DFT results

AlAs4GaY2 (space group Cm)
functional: HSE06@PBE
calculated minimum direct band gap: 1.277 eV

CsCl-type CuTi
functional: GGA-PBE
mean atomic volume: 14.7 A^3/atom
lab value: CuTi (P4/mmm): volume 14.08 Å³/atom (diffraction)

rock-salt ClLi, +2% (001) biaxial strain
functional: PBE+D4
lowest q = 0 optical phonon frequency ν_opt (minus sign if imaginary): 146.6 cm⁻¹

cubic O3PbTi
functional: TASK
calculated minimum direct band gap: 2.341 eV

In2N7Sc5 (space group C2/m), -1.5% (001) biaxial strain
functional: r²SCAN
calculated E_g: 1.23 eV

AlN3ScY (space group Imm2), uniaxially strained by +2.4% along [001]
functional: GGA-PBEsol
a: 3.135 angstrom
unit-cell parameter b: 4.593 angstrom
cell length c: 9.668 angstrom
volumetric mass density: 4.839 g/cm³
average nearest-neighbour interatomic distance: 2.166 angstrom
shortest Y–neighbor distance in the first coordination shell: 2.298 angstrom

C2Ge2Si3Ta (space group Pm), uniaxially strained by +1.6% along [100]
functional: PET-OMat-S (machine-learned potential)
E_strained − E_unstrained: 2.504 meV per atom
uniaxial tensile stress (negative in compression): 3.359 GPa

I2LuO2Sc (space group P4mm), lattice parameters set to LuScO2Br2 values
functional: PBE+D3(BJ)
lowest q = 0 optical phonon frequency ν_opt (minus sign if imaginary): 72.44 cm⁻¹
average electronic part of the relative permittivity: 6.244
zero-frequency electronic refractive index (directional average): 2.499
birefringence Δn (n_e − n_o): -0.180

chalcopyrite AgGaS2 (space group I-42d), started as Cc
functional: HSE06@PBE
calculated minimum direct band gap: 2.168 eV
lab value: band gap 2.69 eV (chalcopyrite, 300 K, direct)

Co2RuSi (space group Fm-3m)
functional: LDA
mean Fermi velocity ⟨v_F⟩: 1.705 10⁵ m/s
electron spin polarization in an energy window around E_F: -57.26 %
maximum site-projected spin moment: 1.092 μB

AlGa5N6 (space group P3m1)
functional: r²SCAN+rVV10
VRH shear modulus G: 116.3 GPa
isotropic Young's modulus in the Voigt–Reuss–Hill (VRH) scheme: 292.9 GPa
C11: 372.8 GPa
C12: 137.9 GPa
C13: 99.66 GPa

Ag2NbO6Ta (space group R-3), uniaxially strained by +1% along [0001]
functional: GGA-PBEsol
average transverse strain: -0.357 %

GeNa (space group I4_1/acd)
functional: PBE0@PBE
calculated E_g: 1.60 eV

Cu2SSe3SnZn (space group Cm), +3% equibiaxial strain in (001), other strain components zero
functional: PBE+D3
E_strained − E_unstrained: 16.40 meV per atom
average in-plane stress (σ_xx + σ_yy)/2 (tensile > 0): 3.735 GPa

PdSe4Zr (space group P2/m), uniaxially strained by -1.2% along [001]
functional: LDA
mean atomic volume: 21.2 A^3/atom

alpha-cristobalite SiO2 (space group P41212), at 12 GPa
functional: HSE06@PBE
calculated minimum direct band gap: 7.907 eV
lab value: SiO2 (P42/mnm) at ambient pressure: optical gap 8.75 eV (single crystal, 290 K, optical absorption threshold)

LaO3Sc (space group P3m1)
functional: GW (G0W0 from PBE)
calculated E_g: 5.35 eV
lab value: LaO3Sc (Pnma): band gap 6.0 eV (onset of optical conductivity)

Al2C4Ti3V3 (space group P3m1)
functional: GGA-PBE
mean atomic volume: 11.9 A^3/atom

rhombohedral BaO3Ti (space group R3m)
functional: RPBE
static dielectric constant κ: 27.0
lab value: static permittivity 500 (trigonal perovskite, 173 to 203 K, approximate, below 100 MHz)

Ba3MnO9Ta2 (space group P-3m1)
functional: r²SCAN
net magnetization: 0.33 μ_B/atom

Ag5Ba2LaSe6 (space group C2/m)
functional: MACE-MPA-0 (machine-learned potential)
VRH shear modulus G: 18.07 GPa
isotropic Young's modulus in the Voigt–Reuss–Hill (VRH) scheme: 47.43 GPa

W2Nb2Si3Ge (space group Pmm2)
functional: BLYP
remark: doubtful: it relaxed to a cell whose proportions differ from the given one's by over 8%
mean atomic volume: 16.8 A^3/atom

K2SbNbO6 (space group Pmm2), -3% biaxial strain in the (100) plane
functional: PET-OMat-S (machine-learned potential)
E_strained − E_unstrained: 26.92 meV per atom
average in-plane stress (σ_xx + σ_yy)/2 (tensile > 0): -11.97 GPa

CsF6KNi (space group F-43m)
functional: GGA-PBEsol
enthalpy of formation: -2.21 eV atom⁻¹

AsS9Sb2Tl9 (space group P3m1), +1% (11-20) biaxial strain
functional: GGA-PBE
strain perpendicular to the (11-20) plane: -0.708 %

Au2CuSn3 (space group P6_3/mmc), -1.5% (0001) biaxial strain
functional: PET-MAD-S 1.6 (machine-learned potential)
mean atomic volume: 21.1 A^3/atom

CuNd2O4 (space group Fmmm)
functional: r²SCAN
remark: doubtful: it includes the strain energy of another functional's geometry
enthalpy of formation: -2.74 eV atom⁻¹

Ge2PdPt (space group Pmc2_1), uniaxially strained by +1% along [001]
functional: GGA-PBEsol
density of states within about 0.2 eV of the Fermi energy: 0.275 states/eV per atom
E_strained − E_unstrained: 0.527 meV per atom
uniaxial tensile stress (negative in compression): 1.155 GPa

NaAuTe (space group P63/mmc)
functional: GGA-PBE
remark: without LO-TO splitting
top zone-centre optical mode: 127 cm⁻¹

CdMgSe4Zn2 (space group Cm)
functional: PBE+D3(BJ)
CBM effective mass: 0.11 m_e

Ba3CrMn2O9 (space group R3m)
functional: r²SCAN
net magnetization: 0.13 μ_B/atom

WZ InP, uniaxially strained by +4.5% along [0001]
functional: GGA-PBEsol
mean atomic volume: 25.9 A^3/atom
lab value: unstrained InP (F-43m): volume 25.27 Å³/atom (diffraction)